Simulation summary

DFT (PBEsol) predicts that Ba₂InNbO₆ [P4/mmm, no. 123] (at 1.5 GPa) (remark: doubtful: the gap is so narrow that the bands may be crossed or inverted) has a computed electronic band gap of 0.02 eV. DFT (PBE) gives 1T-PtSe₂ [P3̄m1, no. 164] (at 2 GPa) a computed electronic band gap of 0.00 eV. As measured, PtSe2 (1T, P-3m1) has a band gap of 0.62 eV (film, bilayer, scanning tunneling spectroscopy). HSE06@PBE predicts that alpha-CK₂O₃ [P6₃/mmc, no. 194] (+3% uniaxial strain along [0001], other dimensions held) has a computed electronic band gap of 4.93 eV. PW91 gives Mg2SSe [R3m] a computed electronic band gap of 2.64 eV. HSE03 predicts that MgN₂Sn [P3m1, no. 156] (-3% biaxial strain in the (0001) plane) has a computed electronic band gap of 0.64 eV. Measurements on unstrained MgN2Sn (alloy, Fm-3m) find a band gap of 2.3 eV. PBE0@PBE predicts that InAl3O6 [R3] (+1.5% biaxial strain in the (10-10) plane, other dimensions held) has a computed electronic band gap of 5.68 eV. HSE06@PBE predicts that In₂LiNaSe₄ [C222₁, no. 20] has a computed electronic band gap of 2.33 eV. HSE06@PBE predicts that GeN₈Si₂Sn₃ [Pm, no. 6] has a computed electronic band gap of 2.28 eV.